Calculated properties

Within PBE, triclinic InAl$_{6}$GeP$_{6}$As$_{2}$ (space group P1) (mid pair) is found to have an interaction energy of the pair (negative for attraction) of -0.013 eV. A neutral Se antisite on the S site ($\mathrm{Se_{S}}$) (site 3 of 3) in monoclinic Zn$_{4}$HgS$_{3}$Se$_{2}$ (space group Cm) (30-atom supercell) was studied in PBEsol, where its mean outward shift of the defect site's first shell of neighbours equals 0.087 Å and its largest shift of a host atom equals 0.097 Å. The neutral Si vacancy ($\mathrm{V_{Si}}$) (site 8 of 8) in monoclinic Ti$_{7}$HfSi$_{8}$ (space group Pm) (32-atom host supercell, chemical potentials taken from the elemental phases) was studied in r²SCAN+rVV10 (remark: doubtful: it includes the strain energy of another functional's geometry), where its defect formation energy equals 2.81 eV. The (100) surface of η2-CuAl (6.0 Å thick layer) was studied in WC (remark: doubtful: it includes the strain energy of another functional's geometry), where its surface energy equals 1.76 J/m2. A neutral Ge-on-Pb antisite in PbGeO4 (space group Pmn21) (24-atom cell, from the pure elements) was studied in PBE+D3(BJ) (remark: doubtful: it includes the strain energy of another functional's geometry), where its defect formation energy equals -2.82 eV. Within AM05, orthorhombic AlIn$_{2}$Sc$_{2}$N$_{5}$ (space group Imm2) is found to have a calculated smallest direct gap of 1.303 eV. Cr incorporated on the Nb sublattice ($\mathrm{Cr_{Nb}}$) in hexagonal NbP (space group P-6m2) (biaxial ε$_{∥}$ = +1.5% on (0001), 25% Cr) was studied in LDA, where its density of states within about 0.4 eV of the Fermi level equals 0.434 states/eV per atom. Within HSE06@PBE, the (11-20) surface of NaNbO3 (space group R3c) (10.8 Å film) is found to have a calculated smallest direct gap of 4.562 eV. In experiments on bulk NaNbO3 (Pbcm), the smallest direct gap is 4.45 eV (295 K, spectroscopic ellipsometry). Within rSCAN, Bi incorporated on the Ti sublattice ($\mathrm{Bi_{Ti}}$) in trigonal HfTi$_{2}$CN$_{2}$ (space group P-3m1) (on 1 of 8 sublattice sites) is found to have a density of states within about 0.4 eV of the Fermi level of 0.305 states/eV per atom. Within r2SCAN, orthorhombic Mo$_{2}$W$_{3}$Si$_{10}$ (space group Fmmm) is found to have a volume of 13.4 Å³/atom. Within PBE, a (110) film of LiAg (about 11 Å thick, with Y for the outermost Li) is found to have a density of states within about 0.2 eV of the Fermi level of 0.694 states/eV per atom. A thin film exposing the (111) face of PtFe$_{3}$ (approximately 9 Å thick) was studied in PBEsol, where its density of states within about 0.2 eV of the Fermi level equals 1.218 states/eV per atom, its spin polarisation near the Fermi level equals -74.95 % and its largest spin moment on one atom equals 2.808 μB. The (110) surface of chalcopyrite SnZnAs$_{2}$ (6.2 Å thick layer) was studied in SCAN, where its ionization energy equals 5.10 eV. The (11-20) surface of rhombohedral CdPbSeTe (space group R3m) (8.5 Å thick layer) was studied in PBE, where its electron affinity equals 3.86 eV. Within PBEsol, the (001) surface of laurite (RuS$_{2}$) (8.4 Å thick layer) is found to have an electron affinity of 4.24 eV. Within PW91, a neutral P-on-N antisite in In4NP2As (space group R3m) (32-atom cell, from the pure elements) (remark: doubtful: it includes the strain energy of another functional's geometry) is found to have a defect formation energy of -1.20 eV. Mo incorporated on the Rh sublattice ($\mathrm{Mo_{Rh}}$) in rhombohedral RhLiF$_{6}$ (space group R-3) (on 1 of 4 sublattice sites) was studied in PBE, where its net spin moment of the cell equals 5.007 μB and its largest spin moment on one atom equals 1.026 μB. Within Tersoff (force field), beta-cristobalite SiO$_{2}$ (space group I-42d) is found to have a volume of 15.9 Å³/atom. Experiment gives SiO2 (P3221) a volume of 12.56 Å³/atom (diffraction). Within HSE06@PBE, monoclinic Cd$_{4}$LaNaP$_{4}$ (space group P2/m) is found to have a calculated band gap of 1.51 eV. The (110) surface of tetragonal Ti$_{2}$ZrN$_{3}$ (space group I4/mmm) (4.4 Å thick layer) was studied in PBE, where its work function equals 2.39 eV. rhombohedral CdSnTe$_{2}$ (space group R-3m) was studied in PBEsol, where its density of states within about 0.2 eV of the Fermi level equals 0.278 states/eV per atom and its mean Fermi velocity equals 6.664 10⁵ m/s. Within LDA, the (110) surface of fcc ScH$_{2}$ (5.0 Å thick layer) is found to have a work function of 2.71 eV. Sb incorporated on the Te sublattice ($\mathrm{Sb_{Te}}$) (next to 3 Cd and 1 Zn) in trigonal ZnCdSeTe (space group P3m1) (25% Sb substitution) was studied in PBE0, where its calculated gap between filled and empty levels equals 0.000 eV. zinc-blende CdS was studied in PBE, where its longitudinal speed of sound in a polycrystal equals 4.324 km/s, its transverse speed of sound in a polycrystal equals 1.984 km/s and its elastic Debye temperature equals 225.6 K. In the lab, CdS (P63mc) shows a transverse speed of sound of 1.76 km/s. In the lab, CdS (hexagonal, point group 6mm, P63mc) shows a longitudinal speed of sound of 4500 m/s (single crystal, extensional mode). In the lab, CdS (wurtzite, P63mc) shows a Debye temperature of 220 K. Within PBE, a neutral Ta vacancy in TaNb2WC2 (space group P3m1) (24-atom cell) is found to have a mean outward shift of the defect site's first shell of neighbours of 0.051 Å and a largest shift of a host atom of 0.093 Å. The (001) surface of SnF2 (space group P41212) (15.0 Å film) was studied in PBE, where its ionization energy equals 5.80 eV. Bi incorporated on the Se sublattice ($\mathrm{Bi_{Se}}$) in trigonal SnSSe (space group P3m1) ((0001)-oriented, in-plane biaxial strain of -1.2%, 1 of 9 sites doped) was studied in r2SCAN (remark: doubtful: it includes the strain energy of another functional's geometry), where its substitution energy equals 2.12 eV. The (010) surface of orthorhombic NiPtCo (space group Imm2) (8.9 Å thick layer) was studied in optB88-vdW, where its work function equals 4.95 eV. Au4O3S3 (space group C2) was studied in LDA (remark: doubtful), where its mean electronic relative permittivity equals 14.04 and its long-wavelength refractive index (mean over directions) equals 3.748. Ge3SSeTe (space group Cm) was studied in PBE (remark: doubtful: the gap is so narrow that the bands may be crossed or inverted), where its calculated smallest direct gap equals 0.098 eV. Within revPBE, Sb incorporated on the Ge sublattice ($\mathrm{Sb_{Ge}}$) in α-GeTe (6.25% Sb substitution) is found to have a calculated widest gap near the Fermi level of 0.334 eV and a calculated gap between filled and empty levels of 0.000 eV. As measured, undoped GeTe (R3m) has an optical gap of 0.8 eV (crystalline, approximate absorption edge, probably Burstein-shifted above the true gap). A neutral Ti interstitial in delta′-Ti2N (space group I41/amd) (30-atom cell) was studied in PBEsol, where its largest shift of a host atom equals 0.950 Å.